Computed values

stannite copper cobalt tin sulfide, structure relaxed at the r²SCAN level by r2SCAN0 => theoretical band gap 2.40 eV
hexagonal La2O2S (P-3m1) by revPBE+D3 => formation energy -3.20 eV/atom; vs lab value: formation enthalpy -1724 kJ/mol (powder, average of compiled experimental values)
pentaniobium trisilicide (I4/mcm) by LDA => lattice constant a 6.512 Å, lattice constant c 11.732 Å; vs lab value: a = 6.57, c = 11.881 Å (tetragonal)
NaInSe2 (R-3m) by r2SCAN+D3 => volume 23.5 Å³/atom; vs lab value: volume 23.79 Å³/atom (diffraction)
VCo3 (P6_3/mmc) by r2SCAN+D3 => net magnetic moment 0.47 μB/atom
Pb4V2O4(Se2O5)(SeO3)4 (Fdd2) by r2SCAN => formation energy -1.36 eV/atom
iron phosphorus trisulfide (C2/m), geometry optimized at the r²SCAN+rVV10 level by HSE06 => theoretical band gap 2.65 eV
Ce6Si4S17 (P-1) by r2SCAN+D3 => lattice constant a 8.940 Å, lattice constant b 9.982 Å, lattice constant c 14.270 Å, cell angle α 82.12 degrees, cell angle β 86.91 degrees, cell angle γ 89.46 degrees
almandine garnet Fe3Al2Si3O12 by HSE06 => lattice constant a 11.528 Å; vs lab value: a = 11.526 Å (almandine)
iron pyroborate (P-1) by HSEsol => volume 9.8 Å³/atom
Ba2ZnV2O8 (P2_1/c) by HSEsol => theoretical least direct gap 5.30 eV
silver pyrovanadate (Pbca), structure relaxed at the r²SCAN level by r2SCAN0 => theoretical band gap 3.76 eV